{"compound": "NiGaF6", "space_group": "R-3", "method": "BEEF-vdW", "density of states within about 0.2 eV of the Fermi level [states/eV per atom]": 0.519, "spin polarisation near the Fermi level [%]": 99.79, "largest spin moment on one atom [μB]": 0.849}
{"compound": "Na₂In₂SiS₆", "space_group": "No. 9", "method": "HISS", "theoretical widest gap near the Fermi level [eV]": 4.011, "theoretical gap between filled and empty levels [eV]": 4.011, "experiment": "band gap 3.27 eV (monoclinic)"}
{"compound": "RbAuS2", "space_group": "P4/mbm", "system": "(100) surface, 15.3 Å film", "method": "r2SCAN+SOC", "electron affinity [eV]": 4.36}
{"compound": "CaRuNiSi₂ (100)", "space_group": "No. 119", "system": "7.9 Å thick film", "method": "BLYP", "density of states within about 0.2 eV of the Fermi level [states/eV per atom]": 0.493}
{"compound": "Ti₂Pt₉In", "space_group": "No. 123", "system": "point defect V(Ti)[0], 24-atom supercell, referenced to the pure elements", "method": "PET-MAD-S 1.6 (machine-learned potential)", "formation energy [eV]": 4.13}
{"compound": "Ta5Si3", "space_group": "Fmmm", "system": "Cd substituting for Si (10-fold site), 1 in 12", "method": "r2SCAN meta-GGA", "substitution energy [eV]": 2.45}
{"compound": "Ni2AuCu", "space_group": "P4mm", "system": "(110) surface, 7.7 Å film", "method": "BEEF-vdW", "density of states within about 0.2 eV of the Fermi level [states/eV per atom]": 1.114, "spin polarisation near the Fermi level [%]": -63.70, "largest spin moment on one atom [μB]": 0.592}
{"compound": "Z-phase NbCrN (110)", "system": "6.4 Å thick film", "method": "optB88-vdW", "density of states within about 0.2 eV of the Fermi level [states/eV per atom]": 0.610}
{"compound": "TiNbSi", "space_group": "P-62m", "system": "(10-10) surface, 11.7 Å film", "method": "DFT (PBEsol)", "surface energy [J/m2]": 2.71}
{"compound": "HfTiSe₃Te", "space_group": "No. 6", "system": "point defect V(Se)[0] (site 1 of 3), 24-atom supercell, referenced to the pure elements", "method": "HSE06+D3(BJ)", "remark": "doubtful: it includes the strain energy of another functional's geometry", "formation energy [eV]": 3.69}
{"compound": "Ga7AlP8", "space_group": "R3m", "system": "neutral P vacancy (site 1 of 8), 48-atom cell, from the pure elements", "method": "DFT (PBEsol)", "formation energy [eV]": 3.45}
{"compound": "AlB2-type ZrB₂", "space_group": "No. 191", "method": "r2SCAN+SOC", "volume [Å³/atom]": 10.3, "experiment": "volume 10.18 Å³/atom (diffraction)"}
{"compound": "Mg₃PdAl", "space_group": "No. 59", "method": "BEEF-vdW", "remark": "doubtful: it relaxed to a cell whose proportions differ from the given one's by over 8%", "formation energy [eV/atom]": -0.31}
{"compound": "Hg2Ge2P3As", "space_group": "C2", "system": "N substituting for P (site 2 of 2), 1 in 12", "method": "r2SCAN meta-GGA", "substitution energy [eV]": 1.41}
{"compound": "MgMnGe", "space_group": "P4/nmm", "system": "(100) surface, 9.6 Å film", "method": "DFT-LDA", "density of states within about 0.2 eV of the Fermi level [states/eV per atom]": 0.726, "spin polarisation near the Fermi level [%]": -13.63, "largest spin moment on one atom [μB]": 3.292}
{"compound": "Hf₃Cu₆Ga₅", "space_group": "No. 12", "system": "point defect V(Cu)[0] (6-fold site), 28-atom supercell, referenced to the pure elements", "method": "HSE06 hybrid DFT", "remark": "doubtful: it includes the strain energy of another functional's geometry", "formation energy [eV]": 0.76}